Simulation summary

We ran vdW-DF-cx on rhombohedral Sb and found that its volume is 30.7 Å³/atom. Experiment gives it a volume of 30.14 Å³/atom (diffraction).

We ran GGA-PBEsol on Ti4WRu3 [P4/mmm] and found that its volume is 14.5 Å³/atom.

When NbV2C2 [R-3m] is calculated with PET-OMAD-S (machine-learned potential), the volume is 10.9 Å³/atom.

When Mg6SeTe5 [R3] (+3% biaxial strain in the (10-10) plane) is calculated with GGA-PBEsol, the volume is 33.0 Å³/atom.

We ran PET-MAD-S 1.6 (machine-learned potential) on In2SnBi2 [C2/m] (remark: doubtful: it relaxed to a cell whose proportions differ from the given one's by over 8%) and found that its volume is 29.7 Å³/atom.

We ran GAM on Li3TaSe2Te2 [Cmm2] and found that its volume is 35.5 Å³/atom.

We ran r2SCAN+D3(BJ) on CSe2 [C222_1] and found that its volume is 20.5 Å³/atom.

We ran SCAN+rVV10 on AgHSe [Aem2] (+3% biaxial strain in the (100) plane) and found that its volume is 20.6 Å³/atom.

We ran HSE on B2 RhAl (-3% biaxial strain in the (110) plane) and found that its volume is 12.6 Å³/atom.

When Al7P2As2Sb3 [R3m] is calculated with PBE0, the volume is 24.8 Å³/atom.

We ran HSE on La2ZnTiO6 [R-3] and found that its volume is 12.3 Å³/atom. As measured, La2ZnTiO6 (P21/c) has a volume of 12.33 Å³/atom (diffraction).

We ran GGA-PBEsol on double perovskite NaLa2TaO6 (-1.6% biaxial strain in the (010) plane) and found that its volume is 13.5 Å³/atom.

When PtAuAg2 [R3m] is calculated with EAM (force field), the volume is 16.3 Å³/atom.

When ReB2 [R-3m] (+0.8% biaxial strain in the (10-10) plane) is calculated with PET-OMAD-S (machine-learned potential), the volume is 8.9 Å³/atom. In experiments on unstrained ReB2 (P63/mmc), the volume is 9.08 Å³/atom (diffraction).

We ran LDA on La2RuZn3 [R-3m] and found that its volume is 18.4 Å³/atom.

When Ba2MgS2Cl2 [I4/mmm] is calculated with GGA-PBEsol, the volume is 26.9 Å³/atom.

We ran LDA on La2YScO6 [P-6m2] and found that its volume is 18.9 Å³/atom.

We ran PET-OMat-S (machine-learned potential) on Mg4RhNi [I422] and found that its volume is 18.0 Å³/atom.

When Sc2NbZn [P4/mmm] (-1.2% biaxial strain in the (100) plane) is calculated with r²SCAN, the volume is 19.2 Å³/atom.

We ran GGA-PBEsol on Li2Ag2SeTe [P-6m2] and found that its volume is 20.1 Å³/atom.

When Al5P4As [Imm2] (at 2 GPa) is calculated with PBEsol+D3(BJ), the volume is 20.0 Å³/atom.

When AlBNP [Pmc2_1] (+3% biaxial strain in the (001) plane) is calculated with r²SCAN, the volume is 12.0 Å³/atom.

When Ti3Te2Se [R32] is calculated with optB88-vdW, the volume is 20.5 Å³/atom.

When PbZn3TeSeS2 [Pm] is calculated with MACE-MPA-0 (machine-learned potential), the volume is 26.3 Å³/atom.